Computed values

Mg4TeSe3 (#160)
functional: MACE-MPA-0 (machine-learned potential)
lowest Γ-point phonon frequency excluding acoustic modes (imaginary reported as negative): 34.84 cm⁻¹

cubic perovskite CaSnO3 (Pm-3m)
functional: DFT-PBE
me*: 0.20 m0

ZnS (zinc sulfide) (#194)
functional: DFT-r2SCAN
remark: doubtful: it includes the strain energy of another functional's geometry
relative total energy (R3m phase taken as zero): 337.5 meV atom⁻¹

Sc2GeSb2Te7 (#164)
functional: PET-OMat-S (machine-learned potential)
remark: doubtful: it includes the strain energy of another functional's geometry
E_f: -0.5 eV per atom

SnGeSi2O8 (#71), sheared by +3% between the [001] and [100] axes
functional: DFT-PBEsol
me*: 0.30 m0

ZrSiO4 (zirconium silicate) (#3)
functional: DFT-r2SCAN
E_f: -3.2 eV per atom
measured: ZrSiO4 (zircon, I41/amd): formation enthalpy = -2033.4 kJ/mol (298 K)

Fe2OSe (#166), cell parameters taken from Cd2OSe
functional: revPBE
density of states within about 0.2 eV of the Fermi energy: 0.843 states/eV per atom
average Fermi velocity: 1.660 10⁵ m/s
spin polarisation in the vicinity of the Fermi level: -55.46 %
largest on-site spin moment: 3.546 μB

NaLi3V2F12 (#1)
functional: PBE+U
largest on-site spin moment: 0.980 μB

L12 AgAu3 (#221)
functional: PET-OMat-S (machine-learned potential)
bulk elastic modulus: 122 GPa

BaHg2Si2Se7 (Pc)
functional: PET-MAD-S 1.6 (machine-learned potential)
lowest Γ-point phonon frequency excluding acoustic modes (imaginary reported as negative): 14.74 cm⁻¹

α-Ti (P63/mmc), +1.5% uniaxial strain along [11-20]
functional: MEAM (force field)
strain energy Es: 1.431 meV atom⁻¹
longitudinal stress in uniaxial tension (+) or compression (−): 1.710 GPa

B31 rhodium germanide
functional: DFT-r2SCAN
volume per atom: 15 A^3/atom
measured: volume = 15.01 Å³/atom (diffraction)

rhombohedral trinickel diselenide, ε_biax = -1% in the (0001) plane
functional: DFT (LDA)
density of states within about 0.2 eV of the Fermi energy: 0.408 states/eV per atom
strain energy Es: 2.518 meV atom⁻¹
direction-averaged in-plane stress σip (positive for tension): -3.039 GPa

Ag2CuIn (#156)
functional: DFT-PBEsol
volume per atom: 17 A^3/atom

zinc-blende aluminum arsenide (#216), ε_biax = +0.75% in the (001) plane
functional: HSE06@PBE
calculated Eg^dir: 2.657 eV
measured: unstrained AlAs (zinc blende, F-43m): smallest direct gap = 2.9 eV (photoresponse of surface barrier contact)

Sr2ZnTeO6 (C2/m)
functional: DFT-PBEsol
volume per atom: 12 A^3/atom

B20 nickel monosilicide, uniaxial [110] strain of -1.5%
functional: AM05
volume per atom: 11 A^3/atom
measured: unstrained NiSi (Pnma): volume = 12.10 Å³/atom (diffraction)

Pd2IrNiGe2 (#187)
functional: DFT-PBEsol
E_f: -0.3 eV per atom

wurtzite boron phosphide, ε_biax = -1% in the (0001) plane
functional: PET-OMat-S (machine-learned potential)
strain energy Es: 3.263 meV atom⁻¹
direction-averaged in-plane stress σip (positive for tension): -4.512 GPa

YMg2 (#191)
functional: PET-MAD-S 1.6 (machine-learned potential)
elastic stiffness constant C44: 17.13 GPa
νH: 0.230
polycrystalline longitudinal sound velocity: 4.743 km s⁻¹
S-wave velocity of the polycrystalline material: 2.810 km s⁻¹
Debye temperature (elastic): 310.9 K

NaAu3S2 (#227)
functional: MACE-MPA-0 (machine-learned potential)
remark: doubtful: the cell is unstable against strain in DFT
Hill shear modulus: 0.98 GPa
isotropic Young's modulus in the Voigt–Reuss–Hill (VRH) scheme: 2.92 GPa
elastic stiffness constant C11: 31.04 GPa
elastic stiffness constant C12: 29.49 GPa
elastic stiffness constant C44: 1.15 GPa
νH: 0.484

Ga3AlP4 (#38), ε_biax = -2% in the (001) plane
functional: DFT-PBE
reciprocal of the direction-averaged inverse hole effective mass: 0.236 m0
strain energy Es: 7.272 meV atom⁻¹
direction-averaged in-plane stress σip (positive for tension): -2.843 GPa

Mg5S2Se3 (#119)
functional: DFT-PBE
density: 2.771 g/cc
mean nearest-neighbour distance: 2.526 Å
lattice parameter along the a axis: 4.157 Å
lattice parameter c: 29.31 Å
average of the 4 shortest interatomic distances from the Mg site: 2.544 Å

AuCuSn2 (#187), uniaxial [1-100] strain of -1%
functional: PET-OMat-S (machine-learned potential)
strain energy Es: 0.337 meV atom⁻¹
longitudinal stress in uniaxial tension (+) or compression (−): -0.489 GPa

NaLiNb2O6 (#146)
functional: MACE-MPA-0 (machine-learned potential)
volume per atom: 12 A^3/atom

TiSiO4 (titanium orthosilicate) (#65), +2% uniaxial deformation along [001], cell otherwise fixed
functional: GW (G₀W₀@PBE)
calculated Eg^dir: 2.654 eV

Fe3PtNi8 (#47), ε_biax = -3% in the (001) plane
functional: EAM (force field)
volume per atom: 11 A^3/atom

CrBr2 (C2/m)
functional: PET-OMat-S (machine-learned potential)
remark: not the ground state; doubtful: it includes the strain energy of another functional's geometry
relative total energy (P42/mnm phase taken as zero): -24.49 meV atom⁻¹

Fe5Co2In12 (#2)
functional: DFT-PBE
largest on-site spin moment: 2.410 μB

LiNbO3 (lithium niobate) (#15)
functional: DFT-PBE
E_f: -2.5 eV per atom
measured: LiNbO3 (R3c): formation enthalpy = -1338 kJ/mol

MoV3O8 (#12), biaxially strained by +1.5% in the (001) plane, cell otherwise fixed
functional: DFT-HSE06
magnetic moment: 0.4 μB/atom

HfZr2TiO8 (#21), +1.6% uniaxial deformation along [001], cell otherwise fixed
functional: PBEsol0
calculated energy band gap: 5.2 eV